Calculated properties

Crystal, Symmetry, Method, Result, experiment
Ba2AgAu2, "C2/m, #12", r²SCAN, elastic modulus c46 1.1 GPa, -
SrCdPF, "P4/nmm, #129", r²SCAN, calculated smallest valence-to-conduction band separation at the same k-point 1.71 eV, -
CsLiCl2, "C2/c, #15", HSE06, calculated E_gap 6.67 eV, -
Fe10O11, "P-1, #2", r2SCAN+U, highest spin moment in any atom-centred sphere 3.93 μ_B, -
RuPt4, "R-3m, #166", r²SCAN, Im ε_inter at ħω = 3 eV 12; Im ε_inter at ħω = 5 eV 4.9, -
C16H16N2O2S, "P-1, #2", r2SCAN+rVV10, H–N nearest-neighbor distance 1.02 angstrom; C–H nearest-neighbor distance 1.08 angstrom; C–O nearest-neighbor distance 1.23 angstrom; C–N nearest-neighbor distance 1.34 angstrom; distance between nearest carbon atoms 1.39 angstrom; C–S nearest-neighbor distance 1.68 angstrom, -
C10H13BiI2O2, "C2/c, #15", r2SCAN+rVV10 shifted to the HSE06 gap, refractive index at 589 nm for light polarized at 39° to a 1.91; index of refraction along b at a wavelength of 589 nm 1.99; principal index of refraction at λ = 589 nm with vibration direction 13° from c 2.21, -
Na2InUBr8, "P2/m, #10", HSE06, largest magnitude of the magnetisation integrated over one U-centred atomic sphere 2.74 μ_B, -
BaCu2V2O8, "I-42d, #122", r²SCAN, V/N 12.8 Å³ per atom, volume = 12.72 Å³/atom (diffraction)
La3ScSb5, "P6_3/mcm, #193", r2SCAN+rVV10, worst-axis resistivity scaling figure of merit ρ0 × λ 60.8 ×10⁻¹⁶ Ω m², -
AgGa3Al, Pmma, r²SCAN, 3p orbital population per Al atom (occupied states) 1.9; centre of gravity of the occupied Al 3p states with respect to the Fermi energy -4.65 eV, -
SrMgAu, "P4/nmm, #129", r²SCAN, T_lum (film thickness 10 nm) 36 %; spectral extent of optical hyperbolicity 0.00 eV; average interband ε₂ between 800 and 2500 nm 23, -
BaMg2RhIn, "P4/mmm, #123", r²SCAN, worst-axis resistivity scaling figure of merit ρ0 × λ 28.2 ×10⁻¹⁶ Ω m²; current spin polarisation P 12 %, -
C9H19AlN2, "Pmmn, #59", r2SCAN with spin–orbit coupling, valence-band spin-splitting energy 0.00 meV; α (VB spin splitting) 0.00 eV Å; SOC-induced conduction-band spin splitting 0.00 meV; k-linear conduction-band spin-splitting coefficient 0.00 eV Å, -
Mg3IrGa, "Pmmn, #59", r²SCAN, Vzz(Ga) -11.4 ×10²¹ V/m²; EFG asymmetry parameter η at the Ga site 0.73; size of the Ga NMR quadrupolar coupling CQ 47.1 MHz; highest-frequency Ga NQR line 25.6 MHz, -
Sc5Ga2Bi2, Cmce, r²SCAN, theoretical density 6.28 g/cm³, -
YMg5, P6/mmm, r²SCAN, Im ε_inter at ħω = 3 eV 8.1; Im ε_inter at ħω = 5 eV 1.9, -
RbAuSe2, "Cmcm, #63", r2SCAN+rVV10, effective mass of electrons 0.53 m₀, -
Li2Ti2CoIrSi2, "P-4m2, #115", r2SCAN with spin–orbit coupling, valence-band spin-splitting energy 5 meV; α (VB spin splitting) 0.11 eV Å; SOC-induced conduction-band spin splitting 1 meV; k-linear conduction-band spin-splitting coefficient 0.06 eV Å, -
La2Pd4Zn5, "Fmmm, #69", r²SCAN, Im ε_inter at ħω = 3 eV 10; Im ε_inter at ħω = 5 eV 7.1, -
KAu5, "P6/mmm, #191", r²SCAN, average QTAIM charge of K 0.79 e; average QTAIM charge of Au -0.16 e, -
CsCeTiS4, P21/m, r2SCAN+rVV10, saturation magnetic polarisation Js 0.057 T, -
SrZr3N4, "R-3m, #166", r²SCAN, free-carrier plasma energy without interband screening 4.63 eV; minimum unscreened plasma energy over polarizations 3.92 eV; ħω of the lowest plasmon 2.17 eV; width of the transparency window above the plasmon 0.31 eV; localized surface plasmon resonance quality factor −ε1/ε2 at 633 nm 2.5; solar absorptance of an opaque sample 39 %, -
TaNb4In, "C2/m, #12", r²SCAN, Vzz(Ta) 19.8 ×10²¹ V/m²; EFG asymmetry parameter η at the Ta site 0.27; size of the Ta NMR quadrupolar coupling CQ 1519 MHz; highest-frequency Ta NQR line 323 MHz; Vzz(In) -3.80 ×10²¹ V/m²; EFG asymmetry parameter η at the In site 0.44, -
Au3Cd5, "I4/mcm, #140", r²SCAN, absorption cross section per unit volume of a small sphere in water from 400 to 700 nm 8.6 μm²/μm³; absorption cross section per unit volume of a small sphere in water from 700 to 1350 nm 1.8 μm²/μm³, -
CuMgP2O7, "P2_1/c, #14", r2SCAN+U, average QTAIM charge of Cu 1.34 e; average QTAIM charge of Mg 1.79 e; average QTAIM charge of P 3.90 e; average QTAIM charge of O -1.56 e, -
RbPa(PO4)2, "P-3, #147", HSE06, calculated E_gap 4.50 eV, -
MnPd6Cu5, "Cmmm, #65", r²SCAN, highest spin moment in any atom-centred sphere 4.10 μ_B, -
K2MnU3O12, "R-3m, #166", r2SCAN+U, Mn–O nearest-neighbor distance 1.88 angstrom; U–O nearest-neighbor distance 1.98 angstrom; K–O nearest-neighbor distance 3.20 angstrom, -
SrPdO(PO4), "C2/c, #15", r²SCAN, spectral extent of optical hyperbolicity 1.02 eV; average interband ε₂ between 800 and 2500 nm 2.6, -
Ca2Ni3RuSi4, "P-4m2, #115", r²SCAN, shear modulus of elasticity 67.4 GPa; E-modulus 172 GPa; negative ratio of transverse to axial strain 0.27; theoretical density 5.10 g/cm³; bulk modulus B 126 GPa; A^U 0.23, -
Sc5Se6, "C2/m, #12", r²SCAN, wavelength of the reflectance dip 640 nm; reflectivity at the dip 8 %, -